Simulation summary

compound  space group  system  theory  remark  result  measured
beta-Si₃N₄  -  under biaxial strain of -1.2% in the (0001) plane  GGA-PBEsol  -  average volume per atom 10.3 Å3/atom  unstrained Si3N4 (P63/m): volume 10.39 Å³/atom (150 K, diffraction)
N4 Nb2 Ti1 Zr1  R3m, no. 160  -  PET-OMat-S (machine-learned potential)  -  G_VRH 113.8 GPa; Young's modulus (Voigt–Reuss–Hill average) 297.9 GPa; elastic constant C11 390.8 GPa; elastic constant C12 157.0 GPa; elastic constant C13 218.7 GPa; elastic constant C33 373.3 GPa  -
1T-SnSe₂  P3̄m1, no. 164  under 6 GPa pressure  PET-OMat-S+D3(BJ) (machine-learned potential)  -  average volume per atom 22.4 Å3/atom  SnSe2 (P-3m1) at ambient pressure: volume 25.73 Å³/atom (diffraction)
Mo3 Re1 S5 Se3  Pm, no. 6  under biaxial strain of -1.5% in the (001) plane  GFN1-xTB (tight binding)  doubtful: it relaxed to a cell whose proportions differ from the given one's by over 8%  average volume per atom 18.0 Å3/atom  -
N11 Na3 V6  P4bm, no. 100  under 5 GPa pressure  GGA-PBEsol  -  ΔV/V0 -9.115 %  -
Al1 Ga1 In2 Se6  Cm, no. 8  -  SevenNet-0 (machine-learned potential)  -  average volume per atom 25.3 Å3/atom  -
O3 Sr1 Zr1  R3m, no. 160  -  GW (G₀W₀@LDA)  -  theoretical direct gap Eg,dir 5.798 eV  -
HfTiNi2Si4  Pm  -1% uniaxial strain along [100]  GGA-PBE  -  unit cell dimension a 5.860 Å; unit-cell edge length b 2.931 Å; cell parameter along the c axis 6.689 Å; D_calc 6.594 g cm⁻³; mean nearest-neighbor separation 2.425 Å; shortest center-to-vertex distance in the Hf coordination polyhedron 2.676 Å  -
MgSnO3  Pm-3m  -  GGA-PBE  doubtful  hole conductivity effective mass (directional harmonic mean) 1.231 m_e  -
SiGe  P63/mmc  -  LAK  doubtful: it includes the strain energy of another functional's geometry  formation energy from the elements 0.63 eV atom⁻¹  -
CuAu-I-type GaSb₀.₅As₀.₅  -  +1% biaxial strain in (001), no Poisson relaxation  GGA-PBE  -  ΔE vs. the undeformed cell 1.688 meV/atom; mean in-plane stress σ∥ (positive = tensile) 1.126 GPa  -
Mo1 S2 Se2 W1  P3m1, no. 156  -  DFT-LDA  -  average volume per atom 18.2 Å3/atom  -
Ni1 Ru3 Si4  Pm, no. 6  -  SevenNet-0 (machine-learned potential)  -  average volume per atom 13.4 Å3/atom  -
MgB2Cl8  P-3m1  -  PBEsol+D3  -  formation energy from the elements -1.22 eV atom⁻¹  -
O6 Sr2 Ti1 Zr1  P4mm, no. 99  -  GGA-PBEsol  -  theoretical direct gap Eg,dir 2.281 eV  -
As2 V1 Y1  P4/mmm, no. 123  -  GGA-PBEsol  -  average volume per atom 20.3 Å3/atom  -
cubic perovskite BaTiO₃  -  initial space group: Pm-3m  GW (G₀W₀@PBE)  -  theoretical bandgap 3.03 eV  band gap 3.41 eV (thermal gap from high-temperature equilibrium conductivity (above 600 C), conductivity minimum vs PO2)
As4 B2 Ga3 Sb1  R3m, no. 160  -  GGA-PBE  -  unit cell dimension a 3.871 Å; cell parameter along the c axis 48.12 Å; D_calc 5.203 g cm⁻³; mean nearest-neighbor separation 2.290 Å; shortest center-to-vertex distance in the B coordination polyhedron 2.082 Å; longest B bond length in the first coordination shell 2.321 Å  -
La1 Ru3 Si2  P6/mmm, no. 191  under biaxial strain of +3% in the (0001) plane  r²SCAN  -  near-Fermi-level density of states (DOS, window half-width ≈ 0.2 eV) 0.636 states/eV per atom  -
C4 Fe3 V3  Amm2, no. 38  -  GGA-PBE  -  unit cell dimension a 2.980 Å; unit-cell edge length b 7.755 Å; cell parameter along the c axis 7.974 Å  -
Ca1 H1 Mg1 N1  I4₁md, no. 109  -  LAK  doubtful: it includes the strain energy of another functional's geometry  energy relative to the I4̄m2 ordering -22.54 meV/atom  -
Al2 Mg1 O6 Si1  P3̄m1, no. 164  under biaxial strain of +3% in the (0001) plane  GW (G₀W₀@PBEsol)  -  theoretical direct gap Eg,dir 3.013 eV  -
O3 Tc1  Pm3̄m, no. 221  -  r²SCAN  -  theoretical bandgap 0.00 eV  -
Co1 Mn2 Pd1  P4/mmm, no. 123  -  GGA-PBEsol  -  near-Fermi-level density of states (DOS, window half-width ≈ 0.2 eV) 0.530 states/eV per atom; mean Fermi speed 3.333 10⁵ m/s; maximum atom-resolved spin moment 3.399 μB  -
C  Fmmm, no. 69  -  GFN1-xTB (tight binding)  -  frequency of the lowest Γ-point optical mode (negative values denote imaginary frequencies) 764.1 1/cm  -
Co5 Ge3 Pt3 Si1  P3m1, no. 156  -  GGA-PBEsol  -  total magnetic moment per atom 0.14 μ_B/atom  -
Ge1 Mg1 O3 Zn1  P3m1, no. 156  in the unit cell of MgCdZnO₃  GGA-PBEsol  doubtful  hole conductivity effective mass (directional harmonic mean) 6.783 m_e  -
Ba2 O6 Ti1 Zr1  Fm3̄m, no. 225  +1.5% uniaxial strain parallel to [110]  PET-OMat-S+D3(BJ) (machine-learned potential)  without LO-TO splitting  highest optical phonon frequency at Γ 757 1/cm  -
Ga1 In2 K1  F4̄3m, no. 216  -  WC  -  average volume per atom 25.5 Å3/atom  -
Cr1 O6 W1  -  two-dimensional structure  GGA-PBE  doubtful  ionisation energy 8.98 eV  -
Co1 Ni1 Te2  R3̄m, no. 166  -  GGA-PBEsol  -  theoretical bandgap 0.00 eV  -
GePbC2  R3m  -  GGA-PBE  -  formation energy from the elements 0.94 eV atom⁻¹  -